First-principles data

monoclinic MgCdZnO₃ (P2₁), -1.5% biaxial strain in the (001) plane by vdW-DF-C09 → calculated direct gap E_g,dir 0.921 eV
hexagonal ordered W₀.₅Mo₀.₅Te₂ (P6̄m2) by GW (G0W0@PBE) → calculated direct gap E_g,dir 1.287 eV
CaH₄ZnO₄, freestanding sheet by DFT-PBE → calculated direct gap E_g,dir 2.889 eV
orthorhombic ordered Hf₀.₅Zr₀.₅O₂ (Cmmm), +1.5% biaxial strain in the (001) plane by DFT-PBEsol → calculated direct gap E_g,dir 3.495 eV
cubic barium metatitanate, -2% biaxial strain in the (111) plane by DFT (LDA) → calculated direct gap E_g,dir 1.688 eV [experimental value: unstrained BaTiO3 (Pm-3m): band gap = 3.41 eV (thermal gap from high-temperature equilibrium conductivity (above 600 C), conductivity minimum vs PO2)]
trigonal K₂Sb₂TiS₆ (P3̄) by HSEsol → calculated direct gap E_g,dir 1.394 eV
MoSTe (R3m), at 2 GPa by GW (G0W0@PBEsol) → calculated direct gap E_g,dir 1.888 eV
Sb₂SeTe₂, freestanding sheet, -1.5% uniaxial strain along a shortest lattice vector by PBE0@PBE → calculated direct gap E_g,dir 1.692 eV
orthorhombic MgSiP₂ (magnesium silicon diphosphide) (Pna2₁) by HSE03 → calculated direct gap E_g,dir 2.490 eV [experimental value: MgSiP2 (chalcopyrite, I-42d): band gap = 2.34 eV (UV-vis-NIR transmittance)]
tetragonal calcium titanium trioxide perovskite by DFT-PBE → calculated direct gap E_g,dir 2.312 eV [experimental value: CaTiO3 (orthorhombic perovskite, Pnma): smallest direct gap = 3.5 eV (Gamma-Gamma, approximate)]
trigonal ordered MoS₁.₅Te₀.₅ (P3m1) by HSE06@PBE → calculated direct gap E_g,dir 1.497 eV
trigonal ordered Ga₀.₅Al₀.₅N (P3m1), -3% biaxial strain in the (0001) plane by DFT (r2SCAN) → calculated direct gap E_g,dir 3.261 eV
trigonal ordered Ga₀.₇₅Al₀.₂₅N (P3m1), -0.75% uniaxial strain along [0001] by DFT-PBE → calculated direct gap E_g,dir 2.206 eV [experimental value: Ga0.75Al0.25N (alloy, P63mc): band gap = 3.95 eV (film, 106 nm, 300 K, spectroscopic ellipsometry)]
rhombohedral GaBAs₂ (R3m), +3% biaxial strain in the (0001) plane by TASK → calculated direct gap E_g,dir 0.572 eV
delafossite CuAlO2 (R-3m) by HSEsol → calculated direct gap E_g,dir 3.902 eV
trigonal ordered In₀.₂₅Ga₀.₇₅Se (P3m1), +1.5% uniaxial strain along [11-20] by revTPSS → calculated direct gap E_g,dir 0.588 eV
B1 lithium fluoride by GW (G0W0@LDA) → calculated direct gap E_g,dir 14.08 eV [experimental value: band gap = 13.6 eV (direct, at zone centre)]
rhombohedral AgAlSSe (R3m), -3% biaxial strain in the (0001) plane by HSEsol → calculated direct gap E_g,dir 0.700 eV
rhombohedral In₂GaAlO₆ (R3) by MS2 → calculated direct gap E_g,dir 2.427 eV
tetragonal TaN (tantalum(III) nitride) (I4₁md) by AM05 → calculated direct gap E_g,dir 0.810 eV
monoclinic K₂BiCPO₇ (P2₁/m) by mBJ → calculated direct gap E_g,dir 5.584 eV
PbI₂ (plumbous iodide), freestanding sheet by HSE06@PBE → calculated direct gap E_g,dir 3.564 eV
cubic HfO2 (Fm-3m) by PBE0@PBE → calculated direct gap E_g,dir 6.262 eV [experimental value: HfO2 (monoclinic, P21/c): smallest direct gap = 5.61 eV (powder, 300 K, diffuse reflectance)]
LaAlO3 (Imma), +1.12% shear strain between [100] and [010] by DFT-PBEsol → calculated direct gap E_g,dir 3.839 eV [experimental value: unstrained LaAlO3 (R-3c): band gap = 5.6 eV (single crystal, optical measurement)]